We ran MACE-MPA-0 (machine-learned potential) on CO<sub>2</sub> (carbon dioxide) [C222<sub>1</sub>, No. 20] and found that its formation energy is -0.93 eV/atom.
We ran PBE+D3 on InGa<sub>3</sub>Te<sub>4</sub> [P3m1, No. 156] (+1.5% uniaxial strain along [1-100]) (remark: doubtful: the gap is so narrow that the bands may be crossed or inverted) and found that its computed band gap is 0.12 eV.
When YSc2InN4 [P2/m] (+0.5% uniaxial strain along [001]) is calculated with PBE (remark: doubtful), the mean electronic relative permittivity is 10.16 and the long-wavelength refractive index (mean over directions) is 3.187.
When InGa<sub>7</sub>Se<sub>8</sub> [P3m1, No. 156] is calculated with SevenNet-0+D3(BJ) (machine-learned potential), the formation energy is -0.56 eV/atom.
When Sc<sub>3</sub>TaO<sub>7</sub> [C222<sub>1</sub>, No. 20] (+1% biaxial strain in the (001) plane) is calculated with PBE, the longest distance from Ta to its first shell of neighbours is 2.058 Å and the strain normal to the (001) plane is -0.673 %.
When BaMo<sub>2</sub>As<sub>2</sub> [I4/mmm, No. 139] is calculated with PBE, the lattice constant a is 3.928 Å, the lattice constant c is 14.54 Å, the density is 7.094 g/cm³ and the mean distance to the nearest neighbour is 2.757 Å.
When SrAu<sub>5</sub> [P6/mmm, No. 191] is calculated with r2SCAN, the volume is 21.3 Å³/atom. As measured, it has a volume of 21.10 Å³/atom (diffraction).
When Hf<sub>2</sub>Zr<sub>2</sub>Se<sub>5</sub>Te<sub>3</sub> [Pm, No. 6] is calculated with PBE+D3(BJ), the formation energy is -1.15 eV/atom.